First-principles data

CeAuAl4Ge2 (R-3m); r2SCAN; volume per atom: 20.5 A^3/atom
Ag₅InSn (C2/c); r2SCAN; volume per atom: 19.2 A^3/atom
CuBe2GaS4 (I-42m); r2SCAN; volume per atom: 16.5 A^3/atom
Ti2W2C3 (C2/m); r2SCAN; volume per atom: 11.2 A^3/atom
Fe₅Ga (Cmmm); r2SCAN; volume per atom: 12.1 A^3/atom
GdThAs2 (R-3m); r2SCAN; volume per atom: 26.3 A^3/atom
BeCdSn2P4 (I-4); r²SCANh; volume per atom: 22.4 A^3/atom
Tm₃Ru₂Ge₃ (Cmcm); PBEsol; volume per atom: 18.8 A^3/atom
NdCoSi3 (I4mm); r2SCAN; volume per atom: 16.2 A^3/atom
Li₅NbO₅ (C2/m); r²SCANh; volume per atom: 9.6 A^3/atom
BaCu₂Te₂ (Pnma); r²SCAN+rVV10; volume per atom: 25.3 A^3/atom
UMn (Fd-3m); r2SCAN; volume per atom: 16.7 A^3/atom
Mg₃HgO₄ (Pm-3m); r²SCAN+rVV10; volume per atom: 11.1 A^3/atom
ScHf₅Si₄ (P4/m); r2SCAN; volume per atom: 18.1 A^3/atom
Na₄SnO₃ (Cc); HSEsol; volume per atom: 16.2 A^3/atom
Ba₅In₄Te₄S₇ (Imm2); r2SCAN; volume per atom: 32.4 A^3/atom [expt.: volume 31.43 Å³/atom (293 K, diffraction)]